First-principles data

Ba3Au4Sb4 [Immm] | r2SCAN+rVV10 | B0: 62 GPa
η-carbide-type Ti3Zn3O | DFT-PBEsol | B0: 151 GPa
Ga(NH3)3F3 [No. 14] | r2SCAN+rVV10 | B0: 40 GPa
Pb2SnO6 [C2/c] | DFT-r2SCAN | B0: 124 GPa
Pb16Ti15MoO48 [No. 42] | DFT-r2SCAN | B0: 73 GPa
TiO2-II [Pbcn] | r2SCAN+rVV10 | B0: 233 GPa; vs expt.: bulk modulus = 206 GPa (quasi-hydrostatic compression in a laser-heated diamond anvil cell)
In2SnS [No. 122] | r2SCAN+rVV10 | B0: 46 GPa
Ni5SbTe2 [No. 139] | r2SCAN+rVV10 | B0: 50 GPa